Calculated properties

When Ca2CuAg [Amm2] is calculated with r2SCAN, harmonic, the frequency of the lowest-lying optic mode at the Brillouin-zone centre (r²SCAN, imaginary taken as negative) is 98 1/cm, the highest Γ-point phonon frequency without LO-TO splitting (r2SCAN) is 191 1/cm, the DFT (r2SCAN) frequency of the lowest-lying period-doubling lattice mode (imaginary taken as negative) is 51 1/cm, the largest-magnitude imaginary frequency in the r2SCAN phonon spectrum (shown as negative, 0 if none) is 0 1/cm, the maximum phonon energy ħω_max (r²SCAN) is 191 1/cm and the mean phonon wavenumber at the r²SCAN level is 120 1/cm. In the lab, Zn2SnO4 (inverse spinel, Fd-3m) shows a highest zone-centre phonon of 667 cm⁻¹ (ceramic, 300 K, Raman spectroscopy). When inverse spinel dizinc stannate [Imma, no. 74] is calculated with r2SCAN, harmonic, the frequency of the lowest-lying optic mode at the Brillouin-zone centre (r²SCAN, imaginary taken as negative) is 77 1/cm, the highest Γ-point phonon frequency without LO-TO splitting (r2SCAN) is 648 1/cm, the DFT (r2SCAN) frequency of the lowest-lying period-doubling lattice mode (imaginary taken as negative) is 68 1/cm, the largest-magnitude imaginary frequency in the r2SCAN phonon spectrum (shown as negative, 0 if none) is 0 1/cm, the maximum phonon energy ħω_max (r²SCAN) is 667 1/cm and the mean phonon wavenumber at the r²SCAN level is 337 1/cm. We ran r2SCAN, harmonic on HfZr$_{2}$N$_{4}$ [Cmcm, no. 63] and found that its frequency of the lowest-lying optic mode at the Brillouin-zone centre (r²SCAN, imaginary taken as negative) is -39 1/cm, its highest Γ-point phonon frequency without LO-TO splitting (r2SCAN) is 708 1/cm, its DFT (r2SCAN) frequency of the lowest-lying period-doubling lattice mode (imaginary taken as negative) is 32 1/cm, its largest-magnitude imaginary frequency in the r2SCAN phonon spectrum (shown as negative, 0 if none) is -39 1/cm and its maximum phonon energy ħω_max (r²SCAN) is 724 1/cm. We ran r2SCAN, harmonic on Hf$_{2}$ZrN$_{4}$ [Cmcm, no. 63] and found that its frequency of the lowest-lying optic mode at the Brillouin-zone centre (r²SCAN, imaginary taken as negative) is 47 1/cm, its highest Γ-point phonon frequency without LO-TO splitting (r2SCAN) is 718 1/cm, its DFT (r2SCAN) frequency of the lowest-lying period-doubling lattice mode (imaginary taken as negative) is 36 1/cm, its largest-magnitude imaginary frequency in the r2SCAN phonon spectrum (shown as negative, 0 if none) is 0 1/cm, its maximum phonon energy ħω_max (r²SCAN) is 736 1/cm and its mean phonon wavenumber at the r²SCAN level is 362 1/cm. When Ca$_{3}$Cu$_{4}$Ge$_{4}$ [Immm, no. 71] is calculated with r2SCAN+rVV10, harmonic, the frequency of the lowest-lying optic mode at the Brillouin-zone centre (r²SCAN, imaginary taken as negative) is 61 1/cm, the highest Γ-point phonon frequency without LO-TO splitting (r2SCAN) is 263 1/cm, the DFT (r2SCAN) frequency of the lowest-lying period-doubling lattice mode (imaginary taken as negative) is 34 1/cm, the largest-magnitude imaginary frequency in the r2SCAN phonon spectrum (shown as negative, 0 if none) is 0 1/cm, the maximum phonon energy ħω_max (r²SCAN) is 263 1/cm and the mean phonon wavenumber at the r²SCAN level is 156 1/cm. When BiGa$_{26}$N$_{27}$ [Fm$\bar{3}$m, no. 225] is calculated with r2SCAN, harmonic, the frequency of the lowest-lying optic mode at the Brillouin-zone centre (r²SCAN, imaginary taken as negative) is 101 1/cm, the highest Γ-point phonon frequency without LO-TO splitting (r2SCAN) is 690 1/cm, the DFT (r2SCAN) frequency of the lowest-lying period-doubling lattice mode (imaginary taken as negative) is 77 1/cm, the largest-magnitude imaginary frequency in the r2SCAN phonon spectrum (shown as negative, 0 if none) is 0 1/cm, the maximum phonon energy ħω_max (r²SCAN) is 700 1/cm and the mean phonon wavenumber at the r²SCAN level is 320 1/cm. When Sc3Ga5O12 [Ia-3d] is calculated with r2SCAN, harmonic, the frequency of the lowest-lying optic mode at the Brillouin-zone centre (r²SCAN, imaginary taken as negative) is 86 1/cm, the highest Γ-point phonon frequency without LO-TO splitting (r2SCAN) is 795 1/cm, the DFT (r2SCAN) frequency of the lowest-lying period-doubling lattice mode (imaginary taken as negative) is 52 1/cm, the largest-magnitude imaginary frequency in the r2SCAN phonon spectrum (shown as negative, 0 if none) is 0 1/cm, the maximum phonon energy ħω_max (r²SCAN) is 795 1/cm and the mean phonon wavenumber at the r²SCAN level is 376 1/cm. As measured, CdTe (F-43m) has a highest zone-centre phonon of 141 cm⁻¹ (Raman scattering). We ran r2SCAN+rVV10, harmonic on wurtzite cadmium(II) telluride and found that its frequency of the lowest-lying optic mode at the Brillouin-zone centre (r²SCAN, imaginary taken as negative) is 26 1/cm, its highest Γ-point phonon frequency without LO-TO splitting (r2SCAN) is 147 1/cm, its DFT (r2SCAN) frequency of the lowest-lying period-doubling lattice mode (imaginary taken as negative) is 23 1/cm, its largest-magnitude imaginary frequency in the r2SCAN phonon spectrum (shown as negative, 0 if none) is 0 1/cm, its maximum phonon energy ħω_max (r²SCAN) is 167 1/cm and its mean phonon wavenumber at the r²SCAN level is 101 1/cm. When WSn [P213] is calculated with r2SCAN, harmonic, the frequency of the lowest-lying optic mode at the Brillouin-zone centre (r²SCAN, imaginary taken as negative) is 51 1/cm, the highest Γ-point phonon frequency without LO-TO splitting (r2SCAN) is 241 1/cm, the DFT (r2SCAN) frequency of the lowest-lying period-doubling lattice mode (imaginary taken as negative) is -35 1/cm, the largest-magnitude imaginary frequency in the r2SCAN phonon spectrum (shown as negative, 0 if none) is -35 1/cm and the maximum phonon energy ħω_max (r²SCAN) is 241 1/cm. When Pb$_{31}$SnSe$_{32}$ [Pm$\bar{3}$m, no. 221] (element: Sn) is calculated with r2SCAN+rVV10, harmonic, the frequency of the lowest-lying optic mode at the Brillouin-zone centre (r²SCAN, imaginary taken as negative) is 21 1/cm, the highest Γ-point phonon frequency without LO-TO splitting (r2SCAN) is 147 1/cm, the DFT (r2SCAN) frequency of the lowest-lying period-doubling lattice mode (imaginary taken as negative) is 37 1/cm, the largest-magnitude imaginary frequency in the r2SCAN phonon spectrum (shown as negative, 0 if none) is 0 1/cm, the maximum phonon energy ħω_max (r²SCAN) is 155 1/cm and the mean phonon wavenumber at the r²SCAN level is 82 1/cm. As measured, LaVO4 (P21/c) has a highest zone-centre phonon of 882 cm⁻¹ (single crystal, polarized Raman). We ran r2SCAN, harmonic on lanthanum orthovanadate (LaVO$_{4}$) [I4$_{1}$/a, no. 88] and found that its frequency of the lowest-lying optic mode at the Brillouin-zone centre (r²SCAN, imaginary taken as negative) is 106 1/cm, its highest Γ-point phonon frequency without LO-TO splitting (r2SCAN) is 851 1/cm, its DFT (r2SCAN) frequency of the lowest-lying period-doubling lattice mode (imaginary taken as negative) is 69 1/cm, its largest-magnitude imaginary frequency in the r2SCAN phonon spectrum (shown as negative, 0 if none) is 0 1/cm, its maximum phonon energy ħω_max (r²SCAN) is 913 1/cm and its mean phonon wavenumber at the r²SCAN level is 365 1/cm. When Ta4BS5 [C2/m] is calculated with r2SCAN+rVV10, harmonic, the frequency of the lowest-lying optic mode at the Brillouin-zone centre (r²SCAN, imaginary taken as negative) is 82 1/cm, the highest Γ-point phonon frequency without LO-TO splitting (r2SCAN) is 802 1/cm, the DFT (r2SCAN) frequency of the lowest-lying period-doubling lattice mode (imaginary taken as negative) is 40 1/cm, the largest-magnitude imaginary frequency in the r2SCAN phonon spectrum (shown as negative, 0 if none) is 0 1/cm, the maximum phonon energy ħω_max (r²SCAN) is 803 1/cm and the mean phonon wavenumber at the r²SCAN level is 267 1/cm. When NaNbN$_{2}$ [R$\bar{3}$m, no. 166] is calculated with r2SCAN, harmonic, the frequency of the lowest-lying optic mode at the Brillouin-zone centre (r²SCAN, imaginary taken as negative) is -140 1/cm, the highest Γ-point phonon frequency without LO-TO splitting (r2SCAN) is 661 1/cm, the DFT (r2SCAN) frequency of the lowest-lying period-doubling lattice mode (imaginary taken as negative) is -155 1/cm, the largest-magnitude imaginary frequency in the r2SCAN phonon spectrum (shown as negative, 0 if none) is -155 1/cm and the maximum phonon energy ħω_max (r²SCAN) is 691 1/cm. We ran r2SCAN, harmonic on Sc3Cu3Sb4 [I-43d] and found that its frequency of the lowest-lying optic mode at the Brillouin-zone centre (r²SCAN, imaginary taken as negative) is 83 1/cm, its highest Γ-point phonon frequency without LO-TO splitting (r2SCAN) is 238 1/cm, its DFT (r2SCAN) frequency of the lowest-lying period-doubling lattice mode (imaginary taken as negative) is 55 1/cm, its largest-magnitude imaginary frequency in the r2SCAN phonon spectrum (shown as negative, 0 if none) is 0 1/cm, its maximum phonon energy ħω_max (r²SCAN) is 240 1/cm and its mean phonon wavenumber at the r²SCAN level is 145 1/cm. When Y2Ge2O7 [P43212] is calculated with r2SCAN, harmonic, the frequency of the lowest-lying optic mode at the Brillouin-zone centre (r²SCAN, imaginary taken as negative) is 65 1/cm, the highest Γ-point phonon frequency without LO-TO splitting (r2SCAN) is 887 1/cm, the DFT (r2SCAN) frequency of the lowest-lying period-doubling lattice mode (imaginary taken as negative) is 38 1/cm, the largest-magnitude imaginary frequency in the r2SCAN phonon spectrum (shown as negative, 0 if none) is 0 1/cm, the maximum phonon energy ħω_max (r²SCAN) is 896 1/cm and the mean phonon wavenumber at the r²SCAN level is 378 1/cm. When La$_{2}$Ni$_{3}$Rh [R$\bar{3}$m, no. 166] is calculated with r2SCAN, harmonic, the frequency of the lowest-lying optic mode at the Brillouin-zone centre (r²SCAN, imaginary taken as negative) is 86 1/cm, the highest Γ-point phonon frequency without LO-TO splitting (r2SCAN) is 226 1/cm, the DFT (r2SCAN) frequency of the lowest-lying period-doubling lattice mode (imaginary taken as negative) is 42 1/cm, the largest-magnitude imaginary frequency in the r2SCAN phonon spectrum (shown as negative, 0 if none) is 0 1/cm, the maximum phonon energy ħω_max (r²SCAN) is 226 1/cm and the mean phonon wavenumber at the r²SCAN level is 128 1/cm.